Simulation summary

Ba2SrF6 (Immm) by HSE06 → mean atomic volume 18.7 Å³ per atom
BiOAt (R-3m) by r2SCAN+rVV10 → maximum eigenvalue of the hole effective-mass tensor 5.66 m_e, energy separation to the next band at the valence band maximum 0.00 eV, minimum energy separation to the next conduction band for states near the CBM 1.74 eV, minimum splitting between the top two valence bands near the VBM 0.00 eV, average in-plane m_h* 0.64 m_e
YGaGe (I41md) by r2SCAN → calculated VBM–CBM gap 0.00 eV
IrPt3Al3Si (R3), no spin by r2SCAN → calculated VBM–CBM gap 0.00 eV
calcium hydride (Fm-3m) by r2SCAN → bulk modulus K 46 GPa
MoTcSb (F-43m) by r2SCAN → net spin moment 0.00 μB/atom
LiBi2 (I4/mmm) by r2SCAN+rVV10 → net spin moment 0.00 μB/atom
KPb2Ta3O10 (P4/mmm) by r2SCAN → electronic dielectric permittivity ε_el (r2SCAN meta-GGA) 4.58
Hg2(CN)Cl (P4mm) by HSE06 → calculated VBM–CBM gap 1.94 eV
GaPCl8 (P-4m2) by r2SCAN+D4 → density 2.40 g/cm^3, E_hull (compound itself excluded from the hull) 13 meV per atom
potassium hexafluorobismuthate (R-3), temperature: 300 by PET-OMAD, anharmonic (SCPH), static frequency at 300 K (on a structure that the potential relaxed and DFT didn't) → static frequency of the lowest-lying zone-centre optic mode at 300 K by SCPH with a machine-learning interatomic potential 50 cm⁻¹
Li2PdZn (F-43m) by PBE → ΔE_f -0.44 eV/atom
tin(II) sulfide (Ama2) by r2SCAN+rVV10 → net spin moment 0.00 μB/atom
CaZn2As2 (P-3m1) by r2SCAN → net spin moment 0.00 μB/atom
LuCuS2 (Pnma) by r2SCAN → conduction-band effective mass 0.70 m_e
HfTi2S6 (C2/m) by HSE06 → calculated VBM–CBM gap 1.02 eV
TlPbLuF6 (F-43m) by r2SCAN → calculated VBM–CBM gap 4.43 eV
L12 ytterbium trialuminide by r2SCAN → TDDFT absorption depth at 30.4 nm 22.8 nm, TDDFT absorption depth at 58.4 nm 192.4 nm, TD-DFT reflectivity R at λ = 30.4 nm 0.45 %, TD-DFT reflectivity R at λ = 58.4 nm 1.7 %
CsNaTiO3 (Cmcm) by r2SCAN (remark: without LO-TO splitting) → highest Γ-point phonon frequency 806 cm⁻¹
Y3Ru2Si3 (Cmcm) by r2SCAN → net spin moment 0.00 μB/atom
gold(I) nitride (Pm-3m) by r2SCAN → density 12.80 g/cm^3, E_hull (compound itself excluded from the hull) 836 meV per atom, cohesive energy of the solid 2.93 eV/atom
stannous tungstate (P21/c) by r2SCAN+rVV10 with independent particles and HSE06's gap, at long wavelengths → IPA birefringence Δn(0) in the static limit 0.062, static refractive index in the independent-particle approximation 2.19
KSbS2 (P21/c), start: r²SCAN by G0W0 from r2SCAN → smallest direct quasiparticle gap from G0W0 on top of r2SCAN 2.97 eV, G₀W₀/r²SCAN gap difference E_g(direct) − E_g(fundamental) 0.00 eV [experimental value: KSbS2 (C2/c): band gap 1.67 eV (polycrystal, 300 K, database entry flagged as not calculated)]
Ga4(NH3)(NH2)Cl9 (P1) by r2SCAN+D4 → net spin moment 0.00 μB/atom